formula & symmetry & case & method & remark & result & experimental value \\
\hline
triclinic Li14MnFeO9 & P1 & - & r2SCAN & - & net magnetic moment 0.36 μB per atom & - \\
tetragonal SrSnHf2O6 & P4/mmm & - & PBE & - & bulk modulus 165 GPa & - \\
PdNiSi2 & Pmn21 & -3% uniaxial strain along [010] & SevenNet-0 (machine-learned potential) & doubtful: it relaxed to a cell whose proportions differ from the given one's by over 8% & energy relative to the unstrained cell 3.501 meV/atom; uniaxial stress, positive in tension -2.681 GPa & - \\
MgNi2O3 & Immm & - & PBE+U & - & largest spin moment on one atom 1.750 μB & - \\
monoclinic SnSi2N4 & P21/m & - & optB88-vdW & - & volume 12.6 Å³ per atom & - \\
antifluorite dimagnesium germanide & Fm-3m & - & LDA & - & bulk modulus 56 GPa & bulk modulus = 54.6 GPa (single crystal, from measured single-crystal elastic constants) \\
rhombohedral LaYCr2O6 & R3 & -1% axial strain in the [0001] direction & MACE-MPA-0 (machine-learned potential) & - & volume 11.9 Å³ per atom & - \\
Na3SbS4 & I-43m & +2.25% shear strain between [001] and [110] & MACE-MPA-0+D3(BJ) (machine-learned potential) & - & energy relative to the unstrained cell 0.203 meV/atom; shear stress 0.129 GPa & - \\
trigonal MgHgSeTe & P3m1 & - & PBEsol & - & volume 30.9 Å³ per atom & - \\
spinel cadmium gallium oxide & - & - & optB88-vdW & - & computed band gap 1.67 eV & band gap = 3.5 eV (powder, diffuse reflectance) \\
orthorhombic LiZnF3 & Pnma & - & PBEsol & - & formation energy -2.54 eV per atom & - \\
monoclinic Ga4P2AsSb & Cm & applied [100]–[010] shear of +0.75% & GFN1-xTB (tight binding) & - & energy relative to the unstrained cell 0.103 meV/atom; shear stress 0.182 GPa & - \\
TaW3Si3Ge & Pmm2 & -2.4% biaxial strain in the (100) plane & PBE+SOC & - & density of states within about 0.2 eV of the Fermi level 0.539 states/eV per atom & - \\
monoclinic W4S3Se5 & Cm & - & AM05 & - & computed smallest direct gap 1.240 eV & - \\
rocksalt common salt & - & - & GW (G0W0 from LDA) & - & computed band gap 8.00 eV & band gap = 8.6 eV (NaCl structure) \\
tetragonal Mg2ZnN2 & I4/mmm & - & PET-OMat-S (machine-learned potential) & - & bulk modulus 107 GPa & - \\
tetragonal molybdenum boron carbide (Mo2BC) & I-4m2 & - & PBEsol & - & density of states within about 0.2 eV of the Fermi level 0.453 states/eV per atom & - \\
Y2CNIBr & - & sheet, on the lattice of La2CNIBr & PBE & doubtful & work function 4.96 eV & - \\
Sc2InGaB2N6 & C2 & - & PET-MAD-S 1.6+D3(BJ) (machine-learned potential) & - & volume 10.9 Å³ per atom & - \\
hexagonal LuH3O3 & P63 & - & B3LYP & - & computed band gap 6.12 eV & - \\
tetragonal PVO3 & P4mm & P = 5 GPa & SCAN & - & density of states within about 0.2 eV of the Fermi level 0.365 states/eV per atom; spin polarisation near the Fermi level 56.88 %; largest spin moment on one atom 1.202 μB & - \\
TiMoCoAl & F-43m & - & PBE & - & volume 14.5 Å³ per atom & - \\
monoclinic Cd4S3Se & Cm & -3% biaxial strain parallel to (001) & PBE & - & longest distance from S to its first shell of neighbours 2.579 Å; strain normal to the (001) plane 3.368 % & - \\
monoclinic Sn5Si6 & C2/c & P = 6 GPa & PBEsol & - & volume 19.7 Å³ per atom & - \\
rhombohedral AlBNSb & R3m & - & PET-MAD-S 1.6 (machine-learned potential) & without LO-TO splitting & highest zone-center phonon frequency 846 cm⁻¹ & - \\
wurtzite-derived zinc silicon nitride & - & ε_biax = +2.4% in the (010) plane, all other strains zero & MACE-MPA-0 (machine-learned potential) & - & energy relative to the unstrained cell 16.53 meV/atom; mean in-plane stress, positive in tension 9.926 GPa & - \\
trigonal ZrPCl & P3m1 & - & PET-OMAD-S+D3(BJ) (machine-learned potential) & - & formation energy -1.15 eV per atom & - \\
monoclinic MoCr3O8 & Pm & - & PET-OMat-S (machine-learned potential) & - & volume 11.6 Å³ per atom & - \\
hexagonal Ti3Co3GeSi2 & P-62m & - & MACE-MPA-0 (machine-learned potential) & - & lowest optical phonon at the zone centre (negative if imaginary) 97.63 cm⁻¹ & - \\
monoclinic MgHg3Ge2Se8 & C2 & ε_biax = +1.6% in the (001) plane, all other strains zero & r2SCAN & - & mean electron effective mass 0.11 electron masses & - \\
trigonal ScCu2InO4 & P-3m1 & - & PBE & - & volume 13.7 Å³ per atom & - \\
rhombohedral Sn5Si9 & R3m & - & PBEsol & - & computed band gap 0.00 eV & - \\